Simulation summary

At the PBEsol level, the (110) surface of VMn (Pm-3m) (15.9 Å film) (remark: doubtful) shows a density of electronic states g(E) within roughly 0.2 eV on either side of the Fermi level of 0.689 states/eV per atom. According to PBEsol, a (0001)-oriented film of niobium disilicide (NbSi₂) (about 9 Å thick, with Ta for the outermost Nb) has a density of electronic states g(E) within roughly 0.2 eV on either side of the Fermi level of 0.767 states/eV per atom. At the PBEsol level, a (010) film of Ca2PdCd (about 8 Å thick (on the ordered crystal's own axes)) shows a density of electronic states g(E) within roughly 0.2 eV on either side of the Fermi level of 0.567 states/eV per atom. According to PBE, a (001)-oriented C49 titanium disilicide surface (No. 63) (5.3 Å film) has a density of electronic states g(E) within roughly 0.2 eV on either side of the Fermi level of 0.498 states/eV per atom. Measurements on CoF3 (R-3c) find an ordered moment of 4.4 μB (rhombohedral VF3 type, for Co, neutron diffraction). According to PBE, CoF3 (R-3c) (remark: not the ground state) has a density of electronic states g(E) within roughly 0.2 eV on either side of the Fermi level of 1.063 states/eV per atom, a degree of spin polarisation around E_F of -63.70 % and a maximum atom-resolved spin moment of 2.235 μB. At the PBE level, a (110)-oriented Fe₃NiB₂ surface (No. 42) (7.0 Å film) shows a density of electronic states g(E) within roughly 0.2 eV on either side of the Fermi level of 0.640 states/eV per atom, a degree of spin polarisation around E_F of -28.18 % and a maximum atom-resolved spin moment of 2.678 μB. At the r2SCAN+SOC level, the (11-20) surface of ZrWC2 (P-6m2) (6.2 Å film) shows a density of electronic states g(E) within roughly 0.2 eV on either side of the Fermi level of 0.524 states/eV per atom. At the vdW-DF2 level, a (010)-oriented ordered Hf₀.₅Ti₀.₅Ge surface (No. 38) (3.8 Å film) shows a density of electronic states g(E) within roughly 0.2 eV on either side of the Fermi level of 1.267 states/eV per atom. At the PBEsol level, a (10-10)-oriented RhPt surface (No. 166) (3.9 Å film) shows a density of electronic states g(E) within roughly 0.2 eV on either side of the Fermi level of 1.921 states/eV per atom. At the PBE+D3(BJ) level, PdPtAsI (No. 160) shows a density of electronic states g(E) within roughly 0.2 eV on either side of the Fermi level of 0.422 states/eV per atom and a mean Fermi velocity ⟨v_F⟩ of 5.680 10⁵ m/s. At the LDA level, YAgPb (P-62m) shows a density of electronic states g(E) within roughly 0.2 eV on either side of the Fermi level of 0.162 states/eV per atom. At the PBEsol level, a (11-20)-oriented theta-tantalum nitride surface (10.2 Å film) shows a density of electronic states g(E) within roughly 0.2 eV on either side of the Fermi level of 0.422 states/eV per atom. At the PBE level, a (0001)-oriented film of tellurium (Te) (about 14 Å thick, with Se for the outermost Te) shows a density of electronic states g(E) within roughly 0.2 eV on either side of the Fermi level of 0.320 states/eV per atom. According to PBE, the (100) surface of VWMoSi6 (Fmm2) (4.5 Å film) has a density of electronic states g(E) within roughly 0.2 eV on either side of the Fermi level of 0.725 states/eV per atom. According to PBE, a (100)-oriented CoFe surface (No. 65) (9.9 Å film) has a density of electronic states g(E) within roughly 0.2 eV on either side of the Fermi level of 1.009 states/eV per atom, a degree of spin polarisation around E_F of -69.57 % and a maximum atom-resolved spin moment of 2.943 μB. As measured, Co (P63/mmc) has an ordered moment of 1.71 μB (powder, for Co). According to LDA, cobalt (Co) (No. 227) has a density of electronic states g(E) within roughly 0.2 eV on either side of the Fermi level of 1.381 states/eV per atom, a degree of spin polarisation around E_F of -69.73 % and a maximum atom-resolved spin moment of 1.753 μB. At the PBE level, the (001) face of sulfur (S) (No. 221) (15.2 Å film) (remark: doubtful: the cells may differ in a second way, such as a distortion that only some of them made, so their differences needn't come from the stated change) shows a density of electronic states g(E) within roughly 0.2 eV on either side of the Fermi level of 0.495 states/eV per atom. At the PBEsol level, a (10-10)-oriented TiCoSi surface (No. 189) (20.6 Å film) shows a density of electronic states g(E) within roughly 0.2 eV on either side of the Fermi level of 0.861 states/eV per atom. According to AM05, a (11-20)-oriented ordered Ga₀.₅In₀.₅Sb surface (No. 156) (8.8 Å film) (remark: doubtful) has a density of electronic states g(E) within roughly 0.2 eV on either side of the Fermi level of 0.507 states/eV per atom. At the PBEsol level, TiSnS₄ (No. 10) shows a density of electronic states g(E) within roughly 0.2 eV on either side of the Fermi level of 0.173 states/eV per atom. At the LDA level, the (001) surface of rutile VO2 (P42/mnm) (5.4 Å film) shows a density of electronic states g(E) within roughly 0.2 eV on either side of the Fermi level of 0.674 states/eV per atom. According to r2SCAN, a (010)-oriented CuAl₃ surface (No. 166) (7.0 Å film) (remark: doubtful) has a density of electronic states g(E) within roughly 0.2 eV on either side of the Fermi level of 0.327 states/eV per atom. At the PBEsol level, a (001)-oriented film of MgCuAl₂ (about 14 Å thick, with Ge for the outermost Al) shows a density of electronic states g(E) within roughly 0.2 eV on either side of the Fermi level of 0.305 states/eV per atom. According to PBEsol, a (100)-oriented film of Li₂AgCd (about 11 Å thick ({110} on the underlying cubic axes)) (remark: doubtful) has a density of electronic states g(E) within roughly 0.2 eV on either side of the Fermi level of 0.397 states/eV per atom. At the PBE level, a (001)-oriented Ni₃Ga₄ surface (No. 12) (9.3 Å film) shows a density of electronic states g(E) within roughly 0.2 eV on either side of the Fermi level of 0.543 states/eV per atom. At the PBE level, a (100)-oriented Hg₃In surface (No. 59) (8.5 Å film) (remark: doubtful) shows a density of electronic states g(E) within roughly 0.2 eV on either side of the Fermi level of 0.432 states/eV per atom. At the LDA level, a (110)-oriented γ''-iron mononitride surface (8.9 Å film) (remark: doubtful) shows a density of electronic states g(E) within roughly 0.2 eV on either side of the Fermi level of 0.626 states/eV per atom. At the PBE+D3(BJ) level, LuLaTe₆ (No. 38) (remark: doubtful) shows a density of electronic states g(E) within roughly 0.2 eV on either side of the Fermi level of 0.254 states/eV per atom. According to RPBE, a (11-20)-oriented Cu₄Al₃ surface (No. 166) (4.0 Å film) has a density of electronic states g(E) within roughly 0.2 eV on either side of the Fermi level of 0.357 states/eV per atom. At the PBE level, a (0001)-oriented hcp cadmium surface (15.9 Å film) (remark: doubtful) shows a density of electronic states g(E) within roughly 0.2 eV on either side of the Fermi level of 0.271 states/eV per atom. According to optB88-vdW, a two-dimensional structure of ScNbS₄ (No. 10) (2 layers) has a density of electronic states g(E) within roughly 0.2 eV on either side of the Fermi level of 0.108 states/eV per atom. At the PBEsol level, a (010)-oriented TiMo surface (No. 65) (9.3 Å film) shows a density of electronic states g(E) within roughly 0.2 eV on either side of the Fermi level of 1.192 states/eV per atom.